DFT results

- 3R-molybdenum(IV) sulfide, shear strain of +3.6% between the [11̄00] and [0001] directions: PET-OMat-S+D3(BJ) (machine-learned potential) (remark: without LO-TO splitting) ω_max(Γ) 452 cm-1 [experimental value: unstrained MoS2 (P63/mmc): highest zone-centre phonon = 470 cm⁻¹ (300 K, infrared reflectivity)]
- Cr2 Mn1 Zr1 [F4̄3m], in the TiCr₂Mn lattice: BEEF-vdW (remark: without LO-TO splitting) ω_max(Γ) 305 cm-1
- In3GaAl2N6 [P3m1], +1.2% biaxial strain in the (0001) plane: optPBE-vdW strain energy E_s 3.335 meV/atom, avg. in-plane stress (+ = tension) 3.350 GPa
- 3C-silicon carbide: optB86b-vdW cell volume per atom 10.5 A^3/atom [experimental value: volume = 10.35 Å³/atom (diffraction)]
- S5 Te1 Zr3 [P3m1], +3% uniaxial strain parallel to [112̄0]: r2SCAN+D3(BJ) (remark: without LO-TO splitting) ω_max(Γ) 334 cm-1
- P4 Sc1 Y4 Zr3 [C2/m]: r²SCAN formation energy -1.19 eV atom⁻¹
- C1 Mo1 N1 Ti1 [R3m], 7.5 GPa: PBEsol minimum optical phonon frequency ω_min at the Γ point (imaginary modes negative) 178.0 cm-1
- Al2 Ba1 Ga1 In1 Sr1 [Imm2]: PBEsol K_0 35 GPa
- Cu2SnS3 [Imm2]: HSE06 (remark: doubtful) calculated minimum direct band gap 0.482 eV
- Nb2 Pd1 Si2 [Immm]: HSE03 electronic density of states near the Fermi level (within about 0.2 eV) 0.252 states/eV per atom
- Au1 V8 [I4/mmm]: r2SCAN+SOC electronic density of states near the Fermi level (within about 0.2 eV) 0.960 states/eV per atom
- As2 Ba4 Bi2 In1 Tl3 [Cm]: PBEsol+D3(BJ) (remark: doubtful: it includes the strain energy of another functional's geometry) formation energy -0.71 eV atom⁻¹
- Al2 Ga1 N4 Sc1 [P4mm], 6 GPa: r²SCAN cell volume per atom 9.2 A^3/atom
- CdHg3Se4 [Cm]: r²SCAN average bond length from Cd to its 4 closest atoms 2.661 angstrom, average bond length from Hg to its 4 closest atoms 2.677 angstrom
- Mg1 Se2 Zn1 [R3m], -1.2% isotropic strain within the (0001) plane: HSE06 calculated energy gap 2.79 eV
- B2 Ga1 N2 P1 [I4̄m2], -1% isotropic strain within the (110) plane: PBEsol cell volume per atom 9.4 A^3/atom
- Mo2 Rh1 V3 [P4/mmm]: PBEsol electronic density of states near the Fermi level (within about 0.2 eV) 0.829 states/eV per atom, polycrystalline shear modulus in the Voigt-Reuss-Hill approximation 70.42 GPa, aggregate Young's modulus Y (VRH) 192.7 GPa, second-order elastic constant C11 393.8 GPa, second-order elastic constant C12 187.7 GPa, second-order elastic constant C13 151.6 GPa
- W2MoNi [P4/mmm]: WC cell volume per atom 14.4 A^3/atom
- Cu1 In1 O3 Se1 Sr2 [P4/nmm]: PBEsol hole effective mass (harmonic mean over directions) 0.515 m_e
- Ag2 Mg1 Se4 Si1 [I4̄2m]: HISS second-order elastic constant C33 70.05 GPa, second-order elastic constant C44 21.83 GPa, highest Gamma-point phonon wavenumber of the calculated cell 436.6 cm-1, ν_VRH 0.356, longitudinal sound velocity v_l (polycrystalline) 3.989 km/s, shear sound speed (polycrystalline) 1.888 km/s
- WPtCd [P4/nmm], +3% biaxial strain in the (001) plane: MACE-MPA-0 (machine-learned potential) strain energy E_s 21.86 meV/atom, avg. in-plane stress (+ = tension) 6.107 GPa
- Cd2SnO4 [C2/m]: EV93 (remark: doubtful) mean clamped-ion dielectric constant 4.840, direction-averaged n(0) 2.200
- Pd2CuZn [P-1]: SG4 cell volume per atom 13.6 A^3/atom
- Ag3 Ga2 In1 S6 [C2/m]: r²SCAN formation energy -0.51 eV atom⁻¹
- Cu1 Mg4 Rh1 [I422], shear strain of +2.25% between the [110] and [001] directions: LDA electronic density of states near the Fermi level (within about 0.2 eV) 0.246 states/eV per atom
- Si1 V5 [Cmmm], 4.5 GPa: r²SCAN cell volume per atom 12.7 A^3/atom
- In1 Pt5 [P6̄2m], +0.8% isotropic strain within the (0001) plane: PET-OMat-S (machine-learned potential) cell volume per atom 16.5 A^3/atom
- Se2 Tl1 Y1 [P6₃/mmc]: PET-OMAD-S (machine-learned potential) K_0 42 GPa
- O1 S5 Sr1 Ta2 [Cm], +2% uniaxial deformation along [001], cell otherwise fixed: HSE06 calculated energy gap 2.11 eV
- Cu4 O1 S3 [I4̄2m]: MS1 cell volume per atom 16.0 A^3/atom
- Al1 Ga5 In1 P7 [R3m]: r2SCAN+SOC formation energy -0.52 eV atom⁻¹
- WAlSe3S [Amm2]: PBEsol formation energy -0.40 eV atom⁻¹